Simulation summary

compound  space group  system  method  remark  result  expt.
rhombohedral ordered W0.25Mo0.75(0001) slab  R-3m, #166  thickness t = 5.5 Å  EAM (force field)  -  E_surf 2.91 J/m2  -
trigonal ordered In0.5Ga0.5S  P-3m1, #164  ultrathin sheet, number of layers: 1  DFT (LDA)  -  calculated lowest direct bandgap 1.974 eV  -
orthorhombic Ga6PAs3Sb2  Pmm2, #25  -  SCAN  -  calculated largest gap near EF 0.402 eV; calculated gap between the highest occupied and lowest unoccupied levels 0.402 eV  -
rhombohedral ordered Mg0.5Cd0.25Zn0.25O(11-20) slab  R3m, #160  thickness t = 4.7 Å  PBE+D3(BJ)  doubtful: it includes the strain energy of another functional's geometry  E_surf 2.04 J/m2  -
tetragonal FeRu3Zn2Ge2  I4mm, #107  -  DFT-PBEsol  -  magnetic moment 0.30 μB/atom  -
monoclinic LiH2N  C2, #5  neutral Li vacancy (V_Li) (4-fold site), 32-atom host supercell, chemical potentials taken from the elemental phases  DFT-PBE  -  ΔEf 3.55 eV  -
trigonal PtSeTe  P3m1, #156  Sb at the Te position (Sb_Te), x_Sb = 16.7%  DFT (r2SCAN)  -  average DOS within approximately ±0.4 eV of the Fermi level 0.241 states/eV per atom  -
rhombohedral cadmium tin arsenide (CdSnAs2)  R-3m, #166  (11-20) surface plane, thickness t = 6.0 Å  PET-OMAD-S (machine-learned potential)  -  E_surf 0.63 J/m2  -
rock-salt niobium carbide(001) slab  -  thickness t = 4.5 Å  PW91  -  calculated band-gap energy 0.00 eV  bulk NbC (NaCl type, Fm-3m): band gap = 0 eV (a metal, no gap)
LaGaAl  -  slab model of the (100) surface, approximately 13 Å thick, indexed in the ordered unit cell, with Sn on the outermost Al sites  vdW-DF-C09  -  vacuum work function 3.06 eV  -
C15 Laves phase CeIr2  -  -  DFT-PBE  -  cell parameter a 7.622 Å  a = 7.581 Å (single crystal, single-crystal X-ray diffraction)
HfTi2ZrSe7Te  -  sheet  DFT-PBE  doubtful  vacuum work function 5.30 eV  -
monoclinic Ge2Si  C2/m, #12  -  HSE06@PBE  -  calculated lowest direct bandgap 1.371 eV  -
monoclinic NiPt  C2/m, #12  -  DFT-PBEsol  -  calculated band-gap energy 0.00 eV  Pt0.5Ni0.5 (alloy, disordered fcc, Fm-3m): band gap = 0 eV (a metal, no gap)
trigonal ordered Sn0.125Ge0.875  P3m1, #156  neutral interstitial O atom (O_i), supercell size: 32 atoms, chemical potential limit: Ge-rich  DFT-PBEsol  -  ΔEf -1.54 eV  -
hexagonal WSeTe  P63mc, #186  -  rVV10  -  cell parameter a 3.473 Å; c-axis lattice parameter 13.69 Å  -